{"formula": "Li2FeP2S6", "sg": "P312", "xc": "GGA-PBE", "magnetization M [μB/atom]": 0.4}
{"formula": "Ge3Pb2Si3", "sg": "Cm, No. 8", "xc": "GGA-PBEsol", "mean bond length between the Pb site and its 4 nearest neighbours [Å]": 2.728}
{"formula": "sphalerite zinc monoselenide", "case": "(001)-plane biaxial strain: +3%", "xc": "GGA-PBE", "remark": "without LO-TO splitting", "highest optical phonon frequency at Γ [cm^-1]": 207, "observed": "unstrained ZnSe (zinc blende, F-43m): highest zone-centre phonon 205 cm⁻¹ (powder, 300 K, Raman scattering)"}
{"formula": "InGaSe3", "case": "sheet, -2% uniaxial strain in its plane, at right angles to a shortest lattice vector", "xc": "GGA-PBEsol", "computed direct gap Eg,dir [eV]": 0.405}
{"formula": "cesium silicofluoride", "sg": "Fm-3m, No. 225", "case": "P = 2.5 GPa", "xc": "GGA-PBEsol", "mean atomic volume [Å³ per atom]": 17, "observed": "Cs2SiF6 (Fm-3m) at ambient pressure: volume 19.52 Å³/atom (diffraction)"}
{"formula": "rock-salt LaN", "sg": "Fm-3m", "case": "+2% biaxial strain in the (001) plane", "xc": "PBE+D3(BJ)", "mean atomic volume [Å³ per atom]": 19, "observed": "unstrained LaN (Fm-3m): volume 18.30 Å³/atom (diffraction)"}
{"formula": "Ag3PdSn4", "sg": "P2/m, No. 10", "xc": "vdW-DF2", "E_f [eV atom⁻¹]": 0.0}
{"formula": "Ge2O6SnZr", "sg": "R3m, No. 160", "xc": "revTPSS", "mean atomic volume [Å³ per atom]": 14}
{"formula": "aluminium orthovanadate", "sg": "I-4m2, No. 119", "case": "(100)-plane biaxial strain: +1%", "xc": "PW91", "computed Eg [eV]": 0.5}
{"formula": "seifertite (silicon(IV) oxide)", "xc": "r²SCAN", "K0 [GPa]": 330, "observed": "SiO2 (amorphous): bulk modulus 36.9 GPa"}
{"formula": "Ge2Ni3Pt5Si6", "sg": "Pm, No. 6", "xc": "AM05", "density of states within about 0.4 eV of the Fermi energy [states/eV per atom]": 0.303}
{"formula": "O5RuW", "sg": "Amm2, No. 38", "xc": "CHGNet 0.3.0 (machine-learned potential)", "remark": "without LO-TO splitting", "highest optical phonon frequency at Γ [cm^-1]": 737}
{"formula": "Pb2W", "sg": "P6_222, No. 180", "case": "P = 1.5 GPa", "xc": "GGA-PBE", "ΔV/V0 [%]": -1.602}
{"formula": "MgGa2S2Se2", "sg": "C2", "case": "+2.25% biaxial strain in the (001) plane, other dimensions held", "xc": "HSE06@PBE", "computed direct gap Eg,dir [eV]": 3.125}
{"formula": "Ag5CuSn2", "sg": "Pm", "case": "-1% uniaxial strain along [010]", "xc": "r²SCAN", "maximum first-shell bond length around copper [Å]": 3.116, "mean strain normal to the load axis [%]": 0.402}
{"formula": "C2SiZr", "sg": "R3m, No. 160", "case": "uniaxial strain ∥ [0001]: +2.25%, transverse dimensions constant", "xc": "r²SCAN", "lowest zone-center optical phonon frequency (negative if imaginary) [cm^-1]": 145.1, "⟨ε∞⟩": 12.57, "long-wavelength index of refraction (isotropic average)": 3.546}
{"formula": "YScN2", "sg": "P4/mmm", "case": "+2% uniaxial strain along [110]", "xc": "DFT-LDA", "mean atomic volume [Å³ per atom]": 13}
{"formula": "chloromagnesite (anhydrous magnesium chloride)", "case": "P = 4 GPa", "xc": "HSE06@PBE", "computed direct gap Eg,dir [eV]": 7.142, "observed": "MgCl2 (R-3m) at ambient pressure: band gap 9.2 eV"}
{"formula": "rhombohedral elemental antimony", "sg": "R-3m, No. 166", "case": "(0001)-plane biaxial strain: +1.2%", "xc": "GGA-PBEsol", "lowest zone-center optical phonon frequency (negative if imaginary) [cm^-1]": 78.51}
{"formula": "W2ZrSi2", "sg": "I4/mmm", "case": "on the lattice of Co2ZrSi2", "xc": "GGA-PBEsol", "mean nearest-neighbour distance [Å]": 2.292, "mean bond length between the W site and its 4 nearest neighbours [Å]": 2.316}
{"formula": "Ag2H8ScY", "sg": "I-4, No. 82", "xc": "PET-MAD-S 1.6 (machine-learned potential)", "elastic constant C11 [GPa]": 81.48, "elastic constant C12 [GPa]": 67.44, "elastic constant C13 [GPa]": 50.78, "elastic constant C33 [GPa]": 133.2, "elastic constant C44 [GPa]": -3.39}
{"formula": "Ca3N4SrZn2", "sg": "Amm2, No. 38", "case": "(001)-plane biaxial strain: +0.75%", "xc": "GGA-PBEsol", "electron effective mass [m0]": 1.30}
{"formula": "Hf3Ni4Si", "sg": "Pm, No. 6", "xc": "GGA-PBEsol", "mean first-shell distance at the Hf site [Å]": 2.662}
{"formula": "AlBN2", "sg": "P3m1, No. 156", "xc": "GGA-PBE", "remark": "without LO-TO splitting", "highest optical phonon frequency at Γ [cm^-1]": 1003}